First-principles data

compound; symmetry; theory; result; experimental value
Pd2SeS3; Cc; optB86b-vdW; formation energy per atom -0.27 eV/atom; -
Li3Fe2O5; C2/m; r²SCAN+U; formation energy per atom -1.89 eV/atom; -
MgPd(CN)2; R-3m; r²SCAN; "ρ 4.10 g/cm3; energy above the lowest-energy combination of other phases 331 meV per atom; atomization energy per atom 5.27 eV/atom; DOS at the Fermi level 0.19 per eV per atom"; -
bismuth metasilicate; Aem2; r²SCAN; mean atomic volume 13.8 Å³/atom; -
LaMnAgGe2; I-4m2; r²SCAN; "maximum on-site magnetic moment 3.92 Bohr magnetons; magnetic polarization J 0.47 T; magnitude of the spin polarisation P at the Fermi energy 41 %; energetic preference for ferromagnetism over the lowest-lying alternative ordering 57 meV per magnetic atom"; -
TiMnFe2Sb2; P-4m2; GGA-PBE; formation energy per atom -0.17 eV/atom; -
Rh2O3(II)-type diindium trioxide; -; r²SCAN+rVV10; magnetic moment 0.00 μB/atom; -
LiLuO2; P3m1; HSE; mean atomic volume 12.5 Å³/atom; -
BeSiO3; Aem2; r²SCAN; optical dielectric constant calculated with r2SCAN 2.53; -
CuMn2Cl6; C2/m; r²SCAN+U+rVV10; magnetic moment 1.00 μB/atom; -
tantalum(IV) telluride; P21/m; r²SCAN+rVV10; mean atomic volume 27.0 Å³/atom; TaTe2 (C2/m): volume = 26.32 Å³/atom (diffraction)
MgCuGa; P-62m; r²SCAN; mean atomic volume 15.4 Å³/atom; -